Within r2SCAN, AlB3As4 (R3m) is found to have a volume per atom of 15.8 Å³ per atom.

NbAl (P63/mmc) was studied in PET-OMAD-S (machine-learned potential), where its volume per atom equals 16.8 Å³ per atom.

Al₂CF₂ (P3̄m1, #164) was studied in PET-MAD-S 1.6 (machine-learned potential), where its volume per atom equals 10.6 Å³ per atom.

Within r2SCAN+rVV10, HgGa₄P₄Te (R3m, #160) (-2.4% (0001) biaxial strain) is found to have a volume per atom of 21.6 Å³ per atom.

TaVCN (P63mc) was studied in MACE-MPA-0 (machine-learned potential), where its volume per atom equals 10.1 Å³ per atom.

Within rVV10, BiSb₃S₄Te₂ (Cm, #8) (-2% strain applied along the [010] axis) is found to have a volume per atom of 28.2 Å³ per atom.

SrAuCuSi2 (I-4m2) was studied in r2SCAN+SOC, where its volume per atom equals 18.5 Å³ per atom.

h-BN (P6₃/mmc, #194) was studied in GFN1-xTB (tight binding), where its volume per atom equals 9.3 Å³ per atom. Experimentally, it has a volume of 9.04 Å³/atom (diffraction).

SrCdZnSi₂ (I4̄m2, #119) was studied in WC, where its volume per atom equals 20.4 Å³ per atom.

Within r2SCAN+rVV10, Hf₂WSe₄Te₂ (P3m1, #156) is found to have a volume per atom of 25.3 Å³ per atom.

La₄Se₃S₃ (Pmc2₁, #26) was studied in HSE06, where its volume per atom equals 26.6 Å³ per atom.

MgCdSe2 (Cm) was studied in r2SCAN-L, where its volume per atom equals 27.5 Å³ per atom.